{"compound": "monoclinic LiMo2O3(OH)", "space_group": "Cm, monoclinic", "method": "r2SCAN+U", "maximum local moment m_max [μB]": 1.71, "μ0M [T]": 0.00}
{"compound": "tetragonal V6GaAs", "space_group": "P4/mmm, tetragonal", "method": "r2SCAN+rVV10", "maximum local moment m_max [μB]": 1.41, "μ0M [T]": 0.00, "absolute value of the spin polarization at EF [%]": 0.00}
{"compound": "FeSb2O(CO2)F11", "space_group": "P1", "method": "r2SCAN+U+rVV10", "maximum local moment m_max [μB]": 3.83, "μ0M [T]": 0.00, "FM stabilisation energy against the most favourable competing order [meV per magnetic atom]": -4}
{"compound": "monoclinic iron vanadate", "space_group": "C2/m, monoclinic", "method": "r2SCAN+U", "maximum local moment m_max [μB]": 3.89, "μ0M [T]": 0.00, "FM stabilisation energy against the most favourable competing order [meV per magnetic atom]": -112, "experiment": "FeVO4 (P-1): ordered moment 4.51 μB (for Fe, the largest of three sites, along the ellipse's major axis, at 2 K, by neutron diffraction)"}
{"compound": "tetragonal CoNi2", "space_group": "I4/mmm, tetragonal", "method": "r²SCAN", "maximum local moment m_max [μB]": 2.00, "μ0M [T]": 1.20, "absolute value of the spin polarization at EF [%]": 64, "FM stabilisation energy against the most favourable competing order [meV per magnetic atom]": 57}
{"compound": "tetragonal Cu2ZnMn5Te8", "space_group": "P-4m2, tetragonal", "method": "r²SCAN", "maximum local moment m_max [μB]": 4.35, "μ0M [T]": 0.57, "absolute value of the spin polarization at EF [%]": 100, "FM stabilisation energy against the most favourable competing order [meV per magnetic atom]": 18}
{"compound": "cubic BeCr2S4", "space_group": "Fd-3m, cubic", "method": "r²SCAN", "maximum local moment m_max [μB]": 2.66, "μ0M [T]": 0.00, "FM stabilisation energy against the most favourable competing order [meV per magnetic atom]": -27}
{"compound": "cubic Ti4Fe3Co", "space_group": "Im-3m, cubic", "method": "r²SCAN", "maximum local moment m_max [μB]": 1.23, "μ0M [T]": 0.13, "absolute value of the spin polarization at EF [%]": 58}
{"compound": "trigonal Co8Pt", "space_group": "P-31m, trigonal", "method": "r²SCAN", "maximum local moment m_max [μB]": 2.01, "μ0M [T]": 1.75, "absolute value of the spin polarization at EF [%]": 71, "FM stabilisation energy against the most favourable competing order [meV per magnetic atom]": 93}
{"compound": "monoclinic LiBa3CeMgCd4As7", "space_group": "Pm, monoclinic", "method": "r²SCAN", "maximum local moment m_max [μB]": 1.04, "μ0M [T]": 0.00, "FM stabilisation energy against the most favourable competing order [meV per magnetic atom]": -1}
{"compound": "FeTa2O6", "space_group": "P42/mnm", "method": "r2SCAN+U", "maximum local moment m_max [μB]": 3.49, "μ0M [T]": 0.00, "FM stabilisation energy against the most favourable competing order [meV per magnetic atom]": -2, "experiment": "ordered moment 4.08 μB (for Fe)"}
{"compound": "rhombohedral ThMn3CoP12", "space_group": "R-3, rhombohedral", "method": "r²SCAN", "remark": "the magnetic order is undecided", "maximum local moment m_max [μB]": 2.02, "μ0M [T]": 0.10, "absolute value of the spin polarization at EF [%]": 84, "FM stabilisation energy against the most favourable competing order [meV per magnetic atom]": 0.0}
{"compound": "tetragonal CrVWO6", "space_group": "P4_2nm, tetragonal", "method": "r²SCAN", "maximum local moment m_max [μB]": 2.38, "μ0M [T]": 0.00, "FM stabilisation energy against the most favourable competing order [meV per magnetic atom]": -11}
{"compound": "orthorhombic Y2Cu2O5", "space_group": "Pnma, orthorhombic", "method": "r2SCAN+U", "maximum local moment m_max [μB]": 0.62, "μ0M [T]": 0.00, "FM stabilisation energy against the most favourable competing order [meV per magnetic atom]": -42}
{"compound": "cubic Mn17Fe12", "space_group": "I-43m, cubic", "method": "r²SCAN", "maximum local moment m_max [μB]": 3.74, "μ0M [T]": 0.18, "absolute value of the spin polarization at EF [%]": 5}
{"compound": "tetragonal CrTiN2", "space_group": "I4_1/amd, tetragonal", "method": "r²SCAN", "maximum local moment m_max [μB]": 2.28, "μ0M [T]": 0.71, "absolute value of the spin polarization at EF [%]": 21, "FM stabilisation energy against the most favourable competing order [meV per magnetic atom]": 61}